Calculated properties

## Zn$_{2}$Ge$_{2}$As$_{3}$P [C2]
SCAN results
remark: doubtful: it includes the strain energy of another functional's geometry
E$_{form}$: -0.2 eV/atom

## Cs8Mg4Sb3AsI4 [P1]
PET-OMAD-S (machine-learned potential) results
E$_{form}$: -0.9 eV/atom

## indium gallium sulfide In$_{2}$GaS$_{4}$ [P3m1]
DFT-LDA results
E$_{form}$: -0.6 eV/atom

## HfSnGe$_{2}$Si$_{2}$N$_{8}$ [P1]
r2SCAN meta-GGA results
remark: doubtful: it includes the strain energy of another functional's geometry
E$_{form}$: -0.6 eV/atom

## Hf$_{2}$Ti$_{2}$C$_{3}$N [R3m]
DFT (PBEsol) results
E$_{form}$: -1.2 eV/atom

## VSnS4 [C2/m], sheet, 1 layer
PBE+D3(BJ) results
E$_{form}$: -0.5 eV/atom

## α-SnO [P4/nmm], two-dimensional (2D) nanosheet, 1-layer slab
DFT-LDA results
E$_{form}$: -1.3 eV/atom

## calcium barium zirconium oxide CaBaZr$_{2}$O$_{6}$ [Amm2]
r2SCAN meta-GGA results
remark: doubtful
E$_{form}$: -3.6 eV/atom

## CGeSi4 [Imm2]
DFT-LDA results
remark: doubtful: it includes the strain energy of another functional's geometry
E$_{form}$: 0.3 eV/atom

## GeSb$_{2}$Se$_{4}$ [R3m]
PET-OMat-S (machine-learned potential) results
remark: doubtful: it includes the strain energy of another functional's geometry
E$_{form}$: -0.2 eV/atom

## CrVO4-type PVO4 [Cmcm]
DFT (PBE) results
remark: not the ground state
E$_{form}$: -2.2 eV/atom

## Pt$_{2}$GeSi [P2$_{1}$/m]
SevenNet-l3i5 (machine-learned potential) results
E$_{form}$: -0.6 eV/atom

## Ge$_{2}$CSi$_{7}$ [Cm]
DFT (PBE) results
E$_{form}$: 0.1 eV/atom

## beta-Si3N4 [P63/m]
PET-MAD-S 1.6 (machine-learned potential) results
E$_{form}$: -1.3 eV/atom
experiment: formation enthalpy -828 kJ/mol (powder, 298.15 K, fluorine combustion calorimetry)

## GdCo5 [P6/mmm]
PET-OMat-S (machine-learned potential) results
E$_{form}$: -0.1 eV/atom

## theta-Al$_{2}$O$_{3}$
DFT-LDA results
remark: doubtful: it includes the strain energy of another functional's geometry
E$_{form}$: -3.3 eV/atom
experiment: Al2O3 (phase not stated): formation enthalpy -1676 kJ/mol, or -3.474 eV/atom (298.15 K)